Ag2Bi2ZrO4Se2 (space group I4/mmm), +0.75% biaxial strain in the (001) plane; PET-OMAD-S (machine-learned potential); volume per atom: 16.3 Å^3/atom
rhombohedral P4Te3 (space group R-3m); r2SCAN+D3(BJ); volume per atom: 22.3 Å^3/atom
cubic intermetallic ZrFeCoGa (space group F-43m); DFT (PBEsol); volume per atom: 13.2 Å^3/atom
monoclinic cesium cadmium zinc germanide (Cs4CdZnGe2) (space group C2/m); DFT (PBEsol); volume per atom: 38.2 Å^3/atom
monoclinic BiSbTe2Se2 (space group Cm); r2SCAN meta-GGA; volume per atom: 34.4 Å^3/atom
tetragonal AlAsS4 (space group I-4); r2SCAN meta-GGA; volume per atom: 24.1 Å^3/atom
hcp nickel (space group P6_3/mmc), -3% biaxial strain in the (10-10) plane; MEAM (force field); volume per atom: 10.5 Å^3/atom; vs observed: unstrained Ni (Fm-3m): volume 10.94 Å³/atom (diffraction)
Pb4Ga4GeS12 (space group P-421c), +2.4% biaxial strain in the (001) plane; HSE06 hybrid DFT; volume per atom: 25.4 Å^3/atom; vs observed: unstrained Pb4Ga4GeS12 (P-421c): volume 23.43 Å³/atom (293 K, diffraction)
trigonal indium gallium phosphide (InGaP2) (space group P3m1), -1.5% biaxial strain in the (0001) plane; MACE-MPA-0 (machine-learned potential); volume per atom: 23.4 Å^3/atom
stibnite diantimony trisulfide (space group Pnma); rev-vdW-DF2; volume per atom: 24.2 Å^3/atom; vs observed: volume 24.33 Å³/atom (225 K, diffraction)
1T-palladium diselenide (space group P-3m1), started as C2/m; HSE06+D3(BJ); volume per atom: 18.5 Å^3/atom; vs observed: PdSe2 (Pbca): volume 21.20 Å³/atom (diffraction)
6H hexagonal perovskite Ba3SrTa2O9, +2.4% biaxial strain in the (0001) plane; SevenNet-l3i5 (machine-learned potential); volume per atom: 17.4 Å^3/atom; vs observed: unstrained Ba3SrTa2O9 (P63/m): volume 16.35 Å³/atom (diffraction)
Zn3N2 (space group Fmmm); PET-MAD-S 1.6 (machine-learned potential); volume per atom: 11.5 Å^3/atom
orthorhombic MgSiSbAs (space group I2_12_12_1); DFT (PBEsol); volume per atom: 26.4 Å^3/atom
C46H26Br6N8O12 (space group P-1), at 2 GPa; rVV10; volume per atom: 10.2 Å^3/atom
tetragonal gadolinium palladium silicide (GdPd2Si2) (space group I4/mmm), -4.5% uniaxial strain along [001]; HSE03; volume per atom: 17.0 Å^3/atom